DFT results

compound	space group	theory	remark	result	measured
Sn$_2$Ir$_2$RuTi$_2$	R3m, rhombohedral	PBE	-	theoretical lowest direct bandgap 0.71 eV	-
RbMgF3	P63/mmc	HSE06	-	theoretical lowest direct bandgap 9.07 eV	-
Co$_3$Li$_4$O$_7$	P1, triclinic	r²SCAN+U	-	theoretical lowest direct bandgap 1.35 eV	-
SmSCl	Pmmn, orthorhombic	HSE06	4f levels left out	theoretical lowest direct bandgap 3.59 eV	-
ScMnKF$_6$	P4/nmm, tetragonal	r²SCAN+U	-	theoretical lowest direct bandgap 4.88 eV	-
Mg$_3$BN$_3$	P4/mmm, tetragonal	r²SCANh	-	theoretical lowest direct bandgap 1.53 eV; density ρ 2.81 g/cm^3; signed distance to the hull of all other phases (positive above) 69 meV per atom	Mg3BN3 (tetragonal, high-pressure phase): density 2.75 g/cm³
Sr2(BH4)3Br	Cmcm	r2SCAN	-	theoretical lowest direct bandgap 5.76 eV	-
AcCsSiS$_4$	P2$_1$2$_1$2$_1$, orthorhombic	HSEsol	-	theoretical lowest direct bandgap 4.01 eV; density ρ 4.25 g/cm^3; signed distance to the hull of all other phases (positive above) -55 meV per atom	-
Mo$_3$Mg$_2$BaO$_{12}$	R$\bar{3}$c, rhombohedral	r²SCAN+U	-	theoretical lowest direct bandgap 4.58 eV	-
Lu3CuSiS7	P63	r²SCANh	-	theoretical lowest direct bandgap 2.25 eV; density ρ 5.11 g/cm^3; signed distance to the hull of all other phases (positive above) 124 meV per atom	-
PtBa$_2$I$_2$	Pnma, orthorhombic	HSE06	-	theoretical lowest direct bandgap 2.58 eV	-
fluorite-type HgF$_2$	-	HSE06	-	theoretical lowest direct bandgap 2.90 eV	-
spinel CrLiGeO$_4$	Imma, orthorhombic	HSE06	-	theoretical lowest direct bandgap 4.95 eV	-
ZrCs$_2$Se$_3$	Cmcm, orthorhombic	PBE	-	theoretical lowest direct bandgap 1.40 eV	-
CuGaSnS4	Imma	HSE06	-	theoretical lowest direct bandgap 1.61 eV	-
TiNa$_2$N$_2$	Ibam, orthorhombic	HSEsol	-	theoretical lowest direct bandgap 3.08 eV; density ρ 2.82 g/cm^3; signed distance to the hull of all other phases (positive above) 37 meV per atom	-
Be$_2$AsI	Pmmn, orthorhombic	HSE06	-	theoretical lowest direct bandgap 1.74 eV	-
MgZrN2	I41/amd	HSE06	-	theoretical lowest direct bandgap 1.60 eV	-
PbP$_2$O$_6$	P$\bar{1}$, triclinic	HSE06	-	theoretical lowest direct bandgap 5.80 eV	-
BeBaSiO$_4$	F$\bar{4}$3m, cubic	HSE06	-	theoretical lowest direct bandgap 5.64 eV	-
Cs2Rh2F13	P-1	r2SCAN	-	theoretical lowest direct bandgap 0.33 eV	-
AlSbO$_4$	Cmmm, orthorhombic	PBE	-	theoretical lowest direct bandgap 1.58 eV	-
Mg2GeTeBr4	P-3m1	HSE06	-	theoretical lowest direct bandgap 1.14 eV	-
FeMn$_2$AgSe$_4$	Pmn2$_1$, orthorhombic	HSE06	-	theoretical lowest direct bandgap 1.55 eV	-
perovskite GaYO$_3$	Pnma, orthorhombic	r2SCAN	-	theoretical lowest direct bandgap 4.81 eV	-
Fe$_2$Cs$_3$Cl$_9$	P6$_3$/mmc, hexagonal	r²SCAN+rVV10	-	theoretical lowest direct bandgap 1.64 eV	-
cubic double perovskite NbYBa$_2$O$_6$	-	HSE06	-	theoretical lowest direct bandgap 4.50 eV	band gap 3.8 eV (powder, diffuse reflectance)
CsBr2F	P-6m2	r²SCAN+rVV10	-	theoretical lowest direct bandgap 2.43 eV	-
NaAgN$_2$O$_4$	Cm, monoclinic	HSE06	-	theoretical lowest direct bandgap 3.48 eV	-
RbLa2CuS6	Imm2	HSE06	-	theoretical lowest direct bandgap 1.74 eV	-
ScInF6	I4/m	r²SCAN0	-	theoretical lowest direct bandgap 9.79 eV; density ρ 3.48 g/cm^3; signed distance to the hull of all other phases (positive above) 2 meV per atom	-
AuCsO	Cmcm, orthorhombic	HSE06	-	theoretical lowest direct bandgap 2.62 eV	-